| compound | space group | system | method | result | experiment |
|---|---|---|---|---|---|
| La2B4O9 | P-1 | - | hybrid DFT (HSE06) | calculated least direct gap 6.91 eV; calculated band gap with spin-orbit coupling 6.89 eV | - |
| manganese monogermanide | P6/mmm | - | DFT (r2SCAN) | shear modulus 84 GPa; Young's modulus 207 GPa | - |
| In3LiAs2S2 | P-4m2 | - | G0W0 with spin-orbit coupling | calculated band gap 1.24 eV | - |
| La2Ni2In | P4/mbm | - | r2SCAN+rVV10 | volume 22.1 Å³ per atom | - |
| Ca3Cu4Ge4 | Immm | - | r2SCAN+rVV10 | density 5.34 g/cm³; energy above competing phases 11 meV/atom; cohesive energy 4.05 eV/atom; states at Fermi level 0.37 per eV per atom | - |
| CdSiAsP | Cc | - | r2SCAN+rVV10 | net moment 0.00 μB per atom | - |
| Co4Gd2Sr2Ba4O15 | Cc | - | r2SCAN+U | calculated band gap 1.77 eV | - |
| Co(H2PO2)Cl·H2O | Pbca | - | hybrid DFT (HSE06) | calculated least direct gap 4.80 eV | - |
| Ru2BaO6 | P-31m | - | hybrid DFT (HSE06) | calculated band gap 2.19 eV | - |
| YPt4In4 | P63/mmc | (10-12) surface | DFT (r2SCAN) | surface energy 1.19 J/m² | - |
| CdMg2O3 | P-3m1 | - | DFT (r2SCAN) | depth of the self-trapped hole's level 1.20 eV; hole self-trapping energy 0.383 eV | - |
| trinickel boride (301) | Pnma | treated as non-magnetic | DFT (LDA) | work function 5.35 eV | - |
| Ta2HfSi6 | C222 | - | DFT (r2SCAN) | shear modulus 144 GPa; Young's modulus 341 GPa | - |
| MoIn2O6 | P321 | - | the study of doping limits (r2SCAN+rVV10, against HSE06's band edges) | p-type doping limit above the valence-band top 2.32 eV; n-type doping limit below the conduction-band bottom 0.17 eV | - |
| MnHgTeO6 (0001) | P312 | - | r2SCAN+U | ionization potential 7.05 eV | - |
| GeSiSe3 | P21/c | - | hybrid DFT (HSE06) | calculated band gap 2.24 eV | - |
| B20 MnSi | P213 | - | DFT (r2SCAN) | largest atomic moment 2.19 μB; magnetisation 1.00 T; size of the spin polarisation at Fermi level 66 %; lead of parallel spins over the best other order 59 meV per magnetic atom | ordered moment = 0.4 μB (cubic B20, for Mn, 0 K), saturation magnetisation = 0.205 T (B20, bulk) |
| Li2CaSiSe4 | I-42m | - | r2SCAN+rVV10 | net moment 0.00 μB per atom | - |
| Ta4NbC4 | I4/m | - | DFT (r2SCAN) | volume 12.2 Å³ per atom | - |
| CdHg2Se3 | Cc | - | the study of doping limits (r2SCAN+rVV10, against HSE06's band edges) | n-type doping limit below the conduction-band bottom -0.84 eV; p-type doping limit above the valence-band top -0.04 eV; lower doping limit -0.84 eV | - |
| Fe4BeSi2B | I4/mcm | - | DFT (r2SCAN) | calculated band gap 0.00 eV | - |
| ferroelectric perovskite cadmium titanate | Pna2_1 | - | TASK | calculated excess of the least direct gap over the band gap in TASK 0.02 eV | - |
| TaSc3N4 | R-3m | - | DFT (r2SCAN) | energy of formation -1.96 eV per atom | - |
| Pt3Na2Sb | R-3m | - | DFT (r2SCAN) | energy of formation -0.52 eV per atom | - |